First-principles data

| formula | symmetry | system | method | remark | result | measured |
|---|---|---|---|---|---|---|
| rhombohedral GaSrB2S6 | No. 148 | - | DFT-LDA | - | density of states N(E) averaged over approximately E_F ± 0.4 eV 0.619 states/eV per atom | - |
| orthorhombic CoCsS2 | No. 71 | - | HSE06 hybrid DFT | doubtful | theoretical band gap E_g 1.03 eV | - |
| rhombohedral Pb2AgLiI6 | No. 146 | under 8 GPa pressure | DFT (PBEsol) | - | low-frequency dielectric constant 14.8 | - |
| PbSi4C5 | I-4 | - | HSEsol | - | theoretical band gap E_g 2.72 eV | - |
| MoNi4 | I4/m | - | r2SCAN meta-GGA | - | volume 11.3 Å³ per atom | volume 11.66 Å³/atom (diffraction) |
| orthorhombic Be4Te3O | No. 38 | - | TM | doubtful: the cell and its end members may not have kept one structure | mixing energy relative to BeO and BeTe in the P42/mnm structure 384.3 meV/atom | - |
| triclinic AlInCuLiTeS3 | No. 1 | - | HSE06 hybrid DFT | - | mean interatomic distance between sulfur and its 4 nearest neighbouring atoms 2.399 Å | - |
| tetragonal CuLi2PS4 | No. 82 | - | PET-OMAD-S (machine-learned potential) | - | bulk elastic modulus 47 GPa | - |
| tetragonal potassium lithium tungstate | No. 82 | - | DFT (PBEsol) | - | theoretical direct band gap 5.179 eV | - |
| orthorhombic SnCrO4 | No. 65 | - | HSE06 hybrid DFT | - | volume 10.6 Å³ per atom | - |
| CaAg2Ga | R-3m | - | DFT (PBEsol) | - | ⟨ρλ⟩ (orientational average) 11.59 10⁻¹⁶ Ω m²; basal-plane ρλ 10.85 10⁻¹⁶ Ω m²; ρλ product along [001] 13.42 10⁻¹⁶ Ω m²; Poisson's ratio (Voigt–Reuss–Hill average) 0.271; longitudinal wave speed c_L in a polycrystal 3.402 km/s; speed of sound (shear waves, polycrystal) 1.907 km/s | - |
| monoclinic Pt2ZrS5Se | No. 8 | - | rVV10 | - | bulk elastic modulus 39 GPa | - |
| monoclinic WNiSe4 | No. 13 | - | r2SCAN meta-GGA | - | formation energy per atom -0.22 eV atom⁻¹ | - |
| hexagonal CuAl | No. 191 | +2.4% strain along the [1-100] axis, no transverse cell relaxation | r²SCAN+D4 | doubtful | ΔE vs. the undeformed cell 5.123 meV/atom | - |
| Hf2TaSn | Cmcm | - | AM05 | - | density of states N(E) averaged over approximately E_F ± 0.2 eV 0.750 states/eV per atom | - |
| monoclinic HgCu2GeS2Te2 | No. 5 | - | HSE06 hybrid DFT | - | theoretical band gap E_g 0.75 eV | - |
| GaTi3C2 MAX phase | - | - | r2SCAN meta-GGA | - | length of lattice vector a 3.078 Å; lattice parameter c 18.25 Å; mass per unit volume 5.263 g/cm³; average nearest-neighbour interatomic distance 2.221 Å | - |
| orthorhombic Bi2Mg2Sr | No. 69 | - | r2SCAN meta-GGA | - | theoretical band gap E_g 0.46 eV | - |
| rhombohedral CdNi2Ca | No. 166 | - | DFT (PBEsol) | - | bulk elastic modulus 62 GPa | - |
| tetragonal SnMg2GeAs4 | No. 82 | - | r2SCAN meta-GGA | doubtful | low-frequency dielectric constant 12.2 | - |
| monoclinic VNbCaO6 | No. 8 | - | PET-OMat-S+D3(BJ) (machine-learned potential) | - | Debye characteristic temperature from elastic data 490.6 K | - |
| HfAuGa | F-43m | - | DFT (PBEsol) | without LO-TO splitting | maximum zone-center phonon frequency (no LO-TO splitting) 175 cm⁻¹ | - |
| CuSnAsTe | R3m | - | HSE06 hybrid DFT | - | theoretical band gap E_g 0.00 eV | - |
| rhombohedral Tl4CdSb4Se | No. 160 | - | DFT (PBEsol) | - | formation energy per atom 0.06 eV atom⁻¹ | - |
| rhombohedral In2Ti2N | No. 166 | - | MACE-MPA-0 (machine-learned potential) | - | volume 16.6 Å³ per atom | - |
| cubic SnGaAu | No. 216 | - | PET-OMAD-S (machine-learned potential) | without LO-TO splitting | maximum zone-center phonon frequency (no LO-TO splitting) 131 cm⁻¹ | - |
| rhombohedral TiY2CaO6 | No. 146 | at the lattice parameters of CaIn2TiO6 | evGW@r²SCAN | - | theoretical direct band gap 7.221 eV | - |
| trigonal Sn2ZrS3Se3 | No. 156 | ε_biax = -0.5% in the (0001) plane | r²SCAN+D3(BJ) | without LO-TO splitting | maximum zone-center phonon frequency (no LO-TO splitting) 336 cm⁻¹ | - |
| hexagonal Ag5Pt | No. 187 | - | DFT (PBEsol) | - | lowest zone-centre optic mode frequency (negative when imaginary) 33.44 cm⁻¹; ab-plane electron-phonon resistivity at 300 K 2.233 μΩ cm; e-ph resistivity at 300 K (I ∥ c) 4.290 μΩ cm; electron-phonon coupling constant λ 0.159; electronic MFP λ_e (T = 300 K) 39.63 nm | - |
| tetragonal NbTi3CN3 | No. 99 | - | DFT (PBEsol) | - | single-crystal elastic constant C33 650.4 GPa; single-crystal elastic constant C44 161.8 GPa; Poisson's ratio (Voigt–Reuss–Hill average) 0.229; longitudinal wave speed c_L in a polycrystal 9.591 km/s; speed of sound (shear waves, polycrystal) 5.689 km/s; Debye characteristic temperature from elastic data 877.3 K | - |
| H4NF | P63mc | at 3 GPa | DFT-LDA | - | volume 8.8 Å³ per atom | H4NF (P63mc) at ambient pressure: volume 10.17 Å³/atom (diffraction) |
| rhombohedral Pb3SnMo4O16 | No. 146 | - | DFT (PBEsol) | - | bulk elastic modulus 24 GPa | - |